DFT results

With HSE06, we obtain for the (100) surface plane of tetragonal SrCaTe4 (No. 125) (3.4 Å thin film) a calculated minimum direct band gap of 1.576 eV.

Calculations on the (11-20) surface plane of rhombohedral CdZn3Se2Te2 (No. 160) (10.5 Å thin film) with HSE06 yield a calculated minimum direct band gap of 2.321 eV.

With HSE06+D3, we obtain for a sheet of InAlCl6 (C2) (1 layer) a calculated minimum direct band gap of 5.532 eV.

Calculations on the (001) surface plane of tetragonal KBH4 (No. 137) (9.8 Å thin film) with HISS yield a calculated minimum direct band gap of 7.512 eV.

With MVS, we obtain for a nanosheet of monoclinic WMoS4 (No. 8) (1 monolayer) a calculated minimum direct band gap of 1.886 eV. Experiment gives bulk Mo0.5W0.5S2 (alloy, 2H, P63/mmc) a smallest direct gap of 1.94 eV (80 K, reflectance spectroscopy).

Calculations on a (100) film of BeZn2Te3 (about 8 Å thick ({110} on the underlying cubic axes), with Se for the outermost Te) with HSE06 yield a calculated minimum direct band gap of 2.673 eV.

Calculations on the (100) surface of Ag2AlBSe4 (I-4) (5.8 Å film) with HSE06 yield a calculated minimum direct band gap of 2.583 eV.

With PBEsol, we obtain for the (001) surface of CoPSe (P213) (13.8 Å film) a calculated minimum direct band gap of 0.205 eV.